Simulation summary

Formula; Space group; System; measured; Method; Remark; Result
CoAgCu5; R3m; -; -; PBEsol; -; "lattice constant a 2.583 Å; lattice constant c 43.87 Å; density 9.520 g/cm³; mean distance to the nearest neighbour 2.512 Å"
Al3Co2Fe7; Immm; Immm-ordered, unlike-pair fraction 67%; -; PBEsol; -; "lattice constant a 3.992 Å; lattice constant b 5.652 Å; lattice constant c 11.98 Å; density 7.244 g/cm³; mean distance to the nearest neighbour 2.437 Å"
TiNb2MoS8; Imm2; -; -; r2SCAN+D3(BJ); -; "lattice constant a 3.275 Å; lattice constant b 24.25 Å; lattice constant c 5.734 Å; density 4.275 g/cm³; mean distance to the nearest neighbour 2.436 Å; shortest distance from Nb to its first shell of neighbours 2.458 Å"
ordered Mn3Si0.5Ge0.5C; I-42m; (001) in-plane biaxial strain of +3%; -; r²SCAN; -; "lattice constant a 5.400 Å; lattice constant c 8.258 Å; density 6.268 g/cm³; mean distance to the nearest neighbour 2.098 Å; shortest distance from Si to its first shell of neighbours 2.451 Å; longest distance from Si to its first shell of neighbours 2.700 Å"
ZrIrCo; Imma; -; -; r²SCAN; -; "lattice constant a 4.911 Å; lattice constant b 5.233 Å; lattice constant c 7.051 Å; density 12.55 g/cm³; mean distance to the nearest neighbour 2.617 Å; shortest distance from Co to its first shell of neighbours 2.456 Å"
C10H16O5; P1; at 1 GPa; -; rVV10; -; "lattice constant a 5.751 Å; lattice constant c 7.115 Å; density 1.518 g/cm³; mean distance to the nearest neighbour 1.144 Å; shortest distance from H to its first shell of neighbours 0.990 Å; longest distance from H to its first shell of neighbours 1.104 Å"
Hf2MgN; R-3m; initialized in the R-3m phase; -; r²SCAN; -; "lattice constant a 3.212 Å; lattice constant c 22.90 Å; density 9.625 g/cm³; mean distance to the nearest neighbour 2.466 Å; shortest distance from Mg to another atom 3.177 Å"
Al2CoSi2; C2/m; -; -; r²SCAN; -; "lattice constant a 8.418 Å; lattice constant b 3.671 Å; lattice constant c 9.060 Å; density 4.035 g/cm³; mean distance to the nearest neighbour 2.345 Å; β of the conventional cell 96.22 °"
BiCaCoLa2; Imma; (001) in-plane biaxial strain of +1%; -; r²SCAN; -; "lattice constant a 7.605 Å; lattice constant b 10.36 Å; lattice constant c 7.565 Å; density 6.529 g/cm³; mean distance to the nearest neighbour 2.839 Å; shortest distance from Bi to its first shell of neighbours 3.728 Å"
La5Ag4Cd; P4/mmm; -1% biaxial strain in the (001) plane; -; r²SCAN; -; "lattice constant a 3.787 Å; lattice constant c 19.56 Å; density 7.333 g/cm³; mean distance to the nearest neighbour 3.304 Å; shortest distance from Ag to its first shell of neighbours 3.293 Å; longest distance from Ag to its first shell of neighbours 3.310 Å"
Al5MoNiTi; Pmm2; -; -; r²SCAN; -; "lattice constant a 3.634 Å; lattice constant b 3.817 Å; lattice constant c 8.386 Å; density 4.817 g/cm³; mean distance to the nearest neighbour 2.637 Å"
Al6NiTi; C2/m; -; -; r²SCAN; -; "lattice constant a 9.036 Å; lattice constant b 3.913 Å; lattice constant c 7.242 Å; density 3.772 g/cm³; mean distance to the nearest neighbour 2.616 Å; β of the conventional cell 112.6 °"
PdN2F14; I4/m; +1.5% biaxial strain in the (001) plane; -; HSE06+D3; -; "lattice constant a 7.013 Å; lattice constant c 9.104 Å; density 2.970 g/cm³; mean distance to the nearest neighbour 1.558 Å; shortest distance from Pd to its first shell of neighbours 1.907 Å; longest distance from Pd to its first shell of neighbours 1.913 Å"
Ir3U; Pm-3m; -; a = 4.037 Å (diffraction); r²SCAN; -; "lattice constant a 4.024 Å; density 20.76 g/cm³; mean distance to the nearest neighbour 2.846 Å"
NbW6; C2/m; -; -; r²SCAN; -; "lattice constant a 18.33 Å; lattice constant b 4.510 Å; lattice constant c 2.756 Å; density 17.52 g/cm³; mean distance to the nearest neighbour 2.735 Å; β of the conventional cell 95.68 °"
S2Se4TaTe2W3; P3m1; P3m1-ordered, unlike-pair fraction 0%; -; r2SCAN+D3(BJ); -; "lattice constant a 3.353 Å; lattice constant c 26.29 Å; density 8.874 g/cm³; mean distance to the nearest neighbour 2.565 Å"
LuBiO4; P21/c; -; -; HSE06; -; "lattice constant a 7.704 Å; lattice constant b 5.377 Å; lattice constant c 7.662 Å; density 9.448 g/cm³; mean distance to the nearest neighbour 2.085 Å; β of the conventional cell 97.19 °"
LiO4ScZn2; I-42m; -; -; HSE06; -; "lattice constant a 6.466 Å; lattice constant b 6.466 Å; lattice constant c 9.272 Å; density 4.226 g/cm³; mean distance to the nearest neighbour 1.987 Å"
C4H8N10O8; P-1; at 2 GPa; C4H8N10O8 (P-1): a = 5.769, b = 7.321, c = 8.406 Å (single crystal, 296 K, single-crystal X-ray diffraction, on the paper's own axes); r2SCAN+D3(BJ); -; "lattice constant a 5.653 Å; lattice constant b 7.075 Å; lattice constant c 7.769 Å; density 2.059 g/cm³; mean distance to the nearest neighbour 1.196 Å; shortest distance from C to its first shell of neighbours 1.311 Å"
ordered AlAs0.75Sb0.25; P-4m2; -; -; r²SCAN; -; "lattice constant a 4.107 Å; lattice constant c 11.59 Å; density 3.861 g/cm³; mean distance to the nearest neighbour 2.497 Å"
CdCu3Mg2Y3; Amm2; (001) in-plane biaxial strain of -1.5%; -; r²SCAN; -; "lattice constant a 3.887 Å; lattice constant b 12.70 Å; lattice constant c 7.557 Å; density 5.504 g/cm³; mean distance to the nearest neighbour 2.794 Å; shortest distance from Y to its first shell of neighbours 2.952 Å"
Ca8Zn6AlCd; Cmmm; -; -; r²SCAN; doubtful: the k-mesh, or the interpolation on it, may be too coarse; "lattice constant a 7.402 Å; lattice constant b 14.79 Å; lattice constant c 7.328 Å"
ordered MoSe0.25Te1.75; P3m1; (0001) in-plane biaxial strain of -2.4%; -; r2SCAN+rVV10; -; "lattice constant a 3.431 Å; lattice constant c 28.49 Å; density 7.752 g/cm³; mean distance to the nearest neighbour 2.679 Å; shortest distance from Te to its first shell of neighbours 2.703 Å; longest distance from Te to its first shell of neighbours 2.712 Å"
KPH; P1; +3% uniaxial strain along [100]; -; PBEsol; -; "lattice constant a 5.032 Å; lattice constant b 5.816 Å; lattice constant c 5.926 Å; density 1.607 g/cm³; mean distance to the nearest neighbour 1.858 Å; shortest distance from K to its first shell of neighbours 2.620 Å"